DFT results

When a 2D sheet of alpha-MoO3 in Pnma, No. 62 (1L) is calculated with GGA-PBE, the CBM depth below vacuum is 6.5 eV. When MoO3 (Pnma) is measured, the electron affinity is 6.4 eV. We ran PET-OMat-S (machine-learned potential) on the (110) face of monoclinic TiMo in C2/m, No. 12 (film thickness 3.9 Å) and found that its surface energy per unit area is 2.1 J/m^2. When S_Sn (q = 0) (site 2 of 2) in trigonal HfTiSn2S8 in P3m1, No. 156 (36-atom supercell, referenced to the pure elements) is calculated with PBE+D3(BJ), the E_f is 2.6 eV. We ran GGA-PBEsol on the (010) face of orthorhombic CoNiB in Ima2, No. 46 (film thickness 7.4 Å) and found that its electronic density of states near the Fermi level (within about 0.2 eV) is 0.974 states/eV per atom, its spin polarisation of the electronic states near the Fermi level is -19.47 % and its highest spin magnetic moment among all atomic sites is 1.223 μB. When monoclinic ordered HfS0.5Se1.5 in Pm, No. 6 is calculated with PBE0@PBE, the calculated direct gap E_g,dir is 2.220 eV. As measured, HfS0.5Se1.5 (alloy, P-3m1) has a band gap of 1.35 eV (300 K, optical absorption edge). When a slab model of the (11-20) surface of AsP (film thickness ~9 Å) is calculated with GGA-PBEsol, the CBM depth below vacuum is 4.8 eV. We ran GGA-PBE on P_Se (next to 3 Mo) in trigonal WMo3S6Se2 in P3m1, No. 156 (16.7% P substitution) and found that its calculated widest DOS gap near the Fermi level E_F is 0.226 eV and its calculated electronic gap between occupied and empty levels is 0.000 eV. We ran DFT-LDA on the (11-20) face of trigonal Ga2AlAs3 in P3m1, No. 156 (film thickness 8.1 Å) and found that its calculated E_gap is 1.1 eV. We ran GGA-PBE on the (10-10) surface of hcp Ir in P63/mmc (7.1 Å film) and found that its surface energy per unit area is 2.2 J/m^2. We ran PBE+D2 on trigonal Al7BN8 in P3m1, No. 156 (remark: doubtful: it includes the strain energy of another functional's geometry) and found that its heat of formation is -1.4 eV atom⁻¹. When Na2Te in Pnma is calculated with r2SCAN+rVV10, the calculated widest DOS gap near the Fermi level E_F is 2.234 eV and the calculated electronic gap between occupied and empty levels is 2.234 eV. We ran SevenNet-l3i5 (machine-learned potential) on orthorhombic RuNiGe2 in Pmn21, No. 31 and found that its atomic volume is 14 Å3/atom. When Cd_Mg (next to 1 S and 3 Se) in trigonal Mg3SSeTe in P3m1, No. 156 (substitution level 1/12) is calculated with HSE06@PBE, the calculated widest DOS gap near the Fermi level E_F is 2.081 eV and the calculated electronic gap between occupied and empty levels is 2.081 eV. When monoclinic Pb2Sn4S3Se3 in Pm, No. 6 is calculated with GGA-PBEsol, the calculated electronic gap between occupied and empty levels is 0.112 eV. When a (100) film of HfO2 (about 10 Å thick, with S for the outermost O) is calculated with GGA-PBE, the CBM depth below vacuum is 5.0 eV. When the (010) face of orthorhombic AlGaPAs in Pmc21, No. 26 (film thickness 20.4 Å) is calculated with PBEsol+D3, the IP is 5.2 eV.